Calculated properties

Co₄GaSc₅ (space group P4/mmm), +2.4% strain along [100], no Poisson relaxation by PBEsol -> average DOS within approximately ±0.2 eV of the Fermi level 0.523 states/eV per atom, spin polarization around the Fermi energy 12.35 %, highest spin magnetic moment among all atomic sites 0.425 Bohr magnetons, strain energy 4.644 meV per atom, uniaxial stress (+ tensile, − compressive) 4.324 GPa
chalcopyrite copper gallium telluride, +0.5% [110] uniaxial strain by B1WC -> calculated direct band gap 1.222 eV [experimental value: unstrained CuGaTe2 (chalcopyrite, I-42d): band gap = 1.18 eV]
Al2Ga3N3As2 (space group C2), -1.5% biaxial strain in the (001) plane by PBEsol -> hole effective mass (harmonic mean over directions) 1.255 m_0, strain energy 4.600 meV per atom, average in-plane stress (tensile positive) -3.347 GPa
indium arsenide (InAs) (space group P6₃/mmc) by LDA -> average DOS within approximately ±0.2 eV of the Fermi level 0.374 states/eV per atom, mean Fermi velocity ⟨vF⟩ 7.949 10⁵ m/s
AuIn₃Sc₂ (space group P3m1) by PET-MAD-S 1.6 (machine-learned potential) (remark: without LO-TO splitting) -> highest Γ-point phonon frequency 203 cm-1
CoNi2Cu5 (space group C2/m) by MACE-MPA-0 (machine-learned potential) -> modulus of rigidity (Hill average) 62.65 GPa, polycrystalline Young's modulus (Hill) 164.8 GPa, VRH Poisson's ratio 0.315, longitudinal wave speed cL in a polycrystal 5.125 km s⁻¹, shear sound speed (polycrystalline) 2.661 km s⁻¹, θD^el 391.8 K
AgCuMn₄Pt₂ (space group C222) by HSE06 -> magnetic moment 0.03 μB per atom
AsTe (space group Fm3̄m), +0.5% [001] uniaxial strain by HSE06 -> cell volume per atom 25.2 Å³/atom
CrGaSe3 (space group P21/m), spins ferromagnetic by r²SCAN+rVV10 -> cell volume per atom 23.5 Å³/atom [experimental value: CrGaSe3 (Pnma): volume = 23.41 Å³/atom (diffraction)]
Ni₃Pb₄Pt₂ (space group P3m1), under biaxial strain of -1.5% in the (0001) plane by HSE06 -> calculated VBM–CBM gap 0.00 eV
BaMgZn₂ (space group R3m), +2% strain along [0001], no Poisson relaxation by r²SCAN+SOC -> average DOS within approximately ±0.2 eV of the Fermi level 0.704 states/eV per atom, mean Fermi velocity ⟨vF⟩ 4.205 10⁵ m/s, strain energy 1.753 meV per atom, uniaxial stress (+ tensile, − compressive) 0.953 GPa
AuNi₃Se (space group Pm3̄m) by SOGGA -> ΔHf 0.42 eV atom⁻¹